First-principles data

| compound | space group | case | method | remark | result | measured |
|---|---|---|---|---|---|---|
| CuZr | Cmcm | - | DFT-PBEsol | - | density 7.588 g/cm³; mean distance to the nearest neighbour 2.617 Å; lattice constant a 3.189 Å; lattice constant b 10.41 Å; lattice constant c 4.082 Å; shortest distance from Cu to another atom 2.507 Å | CuZr (amorphous): density = 7.3 g/cm³ (metallic glass) |
| rock-salt AgCl | - | uniaxial [110] strain of -0.75% | DFT-PBEsol | - | density 5.902 g/cm³; mean distance to the nearest neighbour 2.720 Å; shortest distance from Cl to its first shell of neighbours 2.720 Å; longest distance from Cl to its first shell of neighbours 2.726 Å; mean transverse strain 0.336 % | unstrained AgCl (Fm-3m): density = 5.56 g/cm³ (single crystal, 293 K) |
| L12 Pd3Sc | Pm-3m | - | DFT-PBE | - | density 9.393 g/cm³; mean distance to the nearest neighbour 2.834 Å; lattice constant a 4.008 Å; mean distance from the Sc site to its 12 nearest neighbours 2.834 Å | a = 3.969 Å (diffraction) |
| GaYO3 | C2/m | - | DFT-PBE | - | density 5.296 g/cm³; mean distance to the nearest neighbour 2.024 Å; lattice constant a 11.48 Å; lattice constant b 3.303 Å; lattice constant c 7.072 Å; β of the conventional cell 104.9 ° | - |
| body-centered cubic Ni | - | - | DFT-PBE | - | density 8.872 g/cm³; mean distance to the nearest neighbour 2.426 Å; lattice constant a 2.801 Å; mean distance from the Ni site to its 8 nearest neighbours 2.426 Å | Ni (Im-3m): a = 2.82 Å (film, 3.5 nm, grazing-angle XRD); Ni (α): density = 8.9 g/cm³ (293 K) |
| SiC | P3m1 | - | DFT-PBE | - | density 3.117 g/cm³; mean distance to the nearest neighbour 1.797 Å; lattice constant a 2.798 Å; lattice constant c 9.450 Å; mean distance from the C site to its 4 nearest neighbours 1.768 Å | SiC (phase not stated): density = 3.22 g/cm³ (whisker) |
| Zn2Cd2STe3 | Pm | - | DFT-PBEsol | - | density 5.591 g/cm³; mean distance to the nearest neighbour 2.566 Å; lattice constant a 7.434 Å; lattice constant b 4.306 Å; lattice constant c 7.558 Å; β of the conventional cell 109.0 ° | - |
| Ca3SbPO8 | R3m | - | DFT-PBEsol | - | density 3.934 g/cm³; mean distance to the nearest neighbour 1.840 Å; lattice constant a 5.597 Å; lattice constant c 18.71 Å; mean distance from the Sb site to its 4 nearest neighbours 1.861 Å | - |
| CuCo5O8 | F-43m | - | DFT-PBEsol | - | density 6.260 g/cm³; mean distance to the nearest neighbour 1.898 Å; lattice constant a 8.020 Å; mean distance from the O site to its 4 nearest neighbours 1.908 Å | - |
| Sn2Mg2S3Se | Pm | - | DFT-PBEsol | - | density 4.453 g/cm³; mean distance to the nearest neighbour 2.702 Å; lattice constant a 6.772 Å; lattice constant b 3.912 Å; lattice constant c 6.875 Å; β of the conventional cell 109.2 ° | - |
| ordered HgTe0.5Se0.5 | Fmmm | - | DFT-PBE | - | density 8.832 g/cm³; mean distance to the nearest neighbour 2.869 Å; lattice constant a 7.470 Å; lattice constant b 9.079 Å; lattice constant c 13.48 Å; mean distance from the Hg site to its first shell of neighbours 3.339 Å | - |
| rock-salt ZrN | Fm-3m | - | DFT-PBE | - | density 7.199 g/cm³; mean distance to the nearest neighbour 2.298 Å; lattice constant a 4.596 Å; mean distance from the Zr site to its 6 nearest neighbours 2.298 Å | density = 7.32 g/cm³ (fcc), a = 4.61 Å (rock salt) |
| bcc Pb | - | - | DFT-PBEsol | - | density 11.56 g/cm³; mean distance to the nearest neighbour 3.381 Å; lattice constant a 3.904 Å; mean distance from the Pb site to its 8 nearest neighbours 3.381 Å | Pb (Fm-3m): density = 11400 kg/m³ (annealed) |
| CoLa3Br3 | Pm-3m | - | DFT-PBE | - | density 5.393 g/cm³; mean distance to the nearest neighbour 3.020 Å; lattice constant a 6.039 Å; mean distance from the Co site to its 6 nearest neighbours 3.020 Å | - |
| Ti2InTlS6 | Pmm2 | - | DFT-PBEsol | - | density 4.466 g/cm³; mean distance to the nearest neighbour 2.409 Å; lattice constant a 4.800 Å; lattice constant b 9.677 Å; lattice constant c 4.861 Å; mean distance from the In site to its 4 nearest neighbours 2.507 Å | - |
| HfGe3Si2N8 | Pm | - | DFT-PBE | - | density 5.282 g/cm³; mean distance to the nearest neighbour 1.804 Å; lattice constant a 8.046 Å; lattice constant b 3.097 Å; lattice constant c 8.062 Å; β of the conventional cell 117.9 ° | - |
| VHf2O6 | P-3m1 | - | DFT-PBEsol | - | density 9.283 g/cm³; mean distance to the nearest neighbour 2.091 Å; lattice constant a 3.505 Å; lattice constant c 8.472 Å; mean distance from the V site to its 8 nearest neighbours 2.074 Å | - |
| ordered GeS0.75Se0.25 | R-3m | - | DFT-PBEsol | - | density 4.926 g/cm³; mean distance to the nearest neighbour 2.688 Å; lattice constant a 3.815 Å; lattice constant c 37.36 Å; mean distance from the Ge site to its 6 nearest neighbours 2.698 Å | - |
| MnPd | R-3m | - | DFT-PBE | not the ground state | density 8.805 g/cm³; mean distance to the nearest neighbour 2.700 Å; lattice constant a 2.871 Å; lattice constant c 12.79 Å; mean distance from the Mn site to its 12 nearest neighbours 2.786 Å | - |
| MoSiC2 | P63mc | - | DFT-PBE | - | density 5.237 g/cm³; mean distance to the nearest neighbour 1.939 Å; lattice constant a 3.112 Å; lattice constant c 11.19 Å; mean distance from the Mo site to its 4 nearest neighbours 2.057 Å | - |
| W4N3 | I4/mmm | - | DFT-PBEsol | - | density 16.83 g/cm³; mean distance to the nearest neighbour 2.116 Å; lattice constant a 4.220 Å; lattice constant c 8.615 Å; mean distance from the W site to its first shell of neighbours 2.151 Å | - |
| AlIn2N3 | Imm2 | - | DFT-PBEsol | - | density 6.077 g/cm³; mean distance to the nearest neighbour 1.981 Å; lattice constant a 3.360 Å; lattice constant b 10.15 Å; lattice constant c 4.784 Å; mean distance from the N site to its 4 nearest neighbours 2.073 Å | - |
| Ge2BiIn3Se8 | C222 | - | DFT-PBE | - | density 5.969 g/cm³; mean distance to the nearest neighbour 2.708 Å; lattice constant a 8.196 Å; lattice constant b 11.02 Å; lattice constant c 8.195 Å; mean distance from the In site to its 6 nearest neighbours 2.827 Å | - |
| NbZrHf2O8 | Pmm2 | - | DFT-PBEsol | - | density 8.622 g/cm³; mean distance to the nearest neighbour 2.057 Å; lattice constant a 3.556 Å; lattice constant b 3.556 Å; lattice constant c 10.19 Å; mean distance from the Nb site to its 4 nearest neighbours 2.039 Å | - |
| La2Be3Sb4 | P-6m2 | - | DFT-PBEsol | - | density 5.119 g/cm³; mean distance to the nearest neighbour 2.560 Å; lattice constant a 8.248 Å; lattice constant c 4.360 Å; mean distance from the Sb site to its first shell of neighbours 2.391 Å | - |
| W2S3Se | P3m1 | - | rev-vdW-DF2 | - | density 8.204 g/cm³; mean distance to the nearest neighbour 2.451 Å; lattice constant a 3.208 Å; lattice constant c 12.33 Å; mean distance from the W site to its 6 nearest neighbours 2.464 Å | - |
| RuTa2N3 | P-6 | - | DFT (LDA) | - | density 12.88 g/cm³; mean distance to the nearest neighbour 2.034 Å; lattice constant a 5.074 Å; lattice constant c 2.920 Å; mean distance from the Ru site to its 6 nearest neighbours 2.161 Å | - |
| PbZnSSe | P63mc | - | rev-vdW-DF2 | - | density 6.213 g/cm³; mean distance to the nearest neighbour 2.531 Å; lattice constant a 3.936 Å; lattice constant c 15.28 Å; mean distance from the Zn site to its 4 nearest neighbours 2.419 Å | - |
| PtBi2 | P31m | - | DFT-PBEsol | - | density 13.28 g/cm³; mean distance to the nearest neighbour 2.787 Å; lattice constant a 6.567 Å; lattice constant c 6.156 Å; shortest distance from Pt to another atom 2.745 Å | a = 6.571, c = 6.171 Å (trigonal layered, noncentrosymmetric P31m, single crystal, single-crystal X-ray diffraction); PtBi2 (pyrite, Pa-3): density = 13.526 g/cm³ (298 K) |
| RuSi2 | Fm-3m | - | DFT-PBEsol | - | density 5.858 g/cm³; mean distance to the nearest neighbour 2.437 Å; lattice constant a 5.628 Å; mean distance from the Ru site to its 8 nearest neighbours 2.437 Å | - |
| ordered Sn0.5Ge0.5 | F-43m | - | DFT (LDA) | - | density 5.749 g/cm³; mean distance to the nearest neighbour 2.618 Å; lattice constant a 6.047 Å; shortest distance from Sn to another atom 2.618 Å | - |
| Mn2PtMo | F-43m | - | DFT-PBEsol | - | density 12.15 g/cm³; mean distance to the nearest neighbour 2.611 Å; lattice constant a 6.029 Å; mean distance from the Mo site to its 8 nearest neighbours 2.611 Å | - |